At the PET-OMat-S (machine-learned potential) level, CsCl-type AgLi (Pm-3m) (biaxial ε$_∥$ = +1%, (110) plane) (remark: without LO-TO splitting) shows a top zone-centre optical mode of 310 cm-1.

According to DFT (PBEsol), AlBN$_2$ (R3m) (biaxial ε$_∥$ = -1%, (11-20) plane) has a mean atomic volume of 8 A^3/atom.

At the DFT (PBEsol) level, Ga$_4$P$_3$As (R3m) shows a heat of formation of -0.4 eV atom⁻¹.

According to DFT (PBE), gamma-copper(I) bromide has a mean atomic volume of 23 A^3/atom. Experiment gives it a volume of 23.09 Å³/atom (diffraction).

At the DFT (PBEsol) level, half-Heusler CdLiAs (F-43m) shows a mean atomic volume of 20 A^3/atom.

At the PET-OMAD-S (machine-learned potential) level, PbCaS$_2$ (P4/mmm) shows a mean atomic volume of 24 A^3/atom.

At the DFT (PBEsol) level, B3 zinc oxide (biaxial ε$_∥$ = +1%, (001) plane) shows a mean atomic volume of 12 A^3/atom. As measured, unstrained ZnO (P63mc) has a volume of 11.80 Å³/atom (diffraction).

At the DFT (PBEsol) level, hexagonal close-packed strontium shows a density of electronic states g(E) within roughly 0.2 eV on either side of the Fermi level of 1.369 states/eV per atom, a Fermi-surface average of v$_F$ of 2.466 10⁵ m/s, a G$_{Hill}$ of 6.59 GPa, a polycrystalline Young's modulus (Hill) of 16.71 GPa, an elastic constant C$_{11}$ of 21.28 GPa and an elastic constant C$_{12}$ of 10.79 GPa. When Sr (Fm-3m) is measured, the shear modulus is 6.08 GPa. When Sr (fcc, Fm-3m) is measured, the Young's modulus is 16 GPa.

At the DFT (PBEsol) level, MoHfCN (P3m1) shows an elastic Debye temperature θ$_D$ of 588.6 K.

At the PET-OMAD-S (machine-learned potential) level, calcium hexaboride (Pm-3m) shows a compression modulus of 142 GPa. In experiments on it, the bulk modulus is 170 GPa (powder, synchrotron XRD in a diamond anvil cell at room temperature).

According to DFT-LDA, rock-salt scandium nitride (external pressure of 3 GPa) has a mean atomic volume of 11 A^3/atom. As measured, ScN (Fm-3m) at ambient pressure has a volume of 10.94 Å³/atom (diffraction).

According to DFT (PBEsol), rock-salt potassium chloride (Fm-3m) has a compression modulus of 19 GPa. In experiments on KCl (Fm-3m), the bulk modulus is 18 GPa (298 K).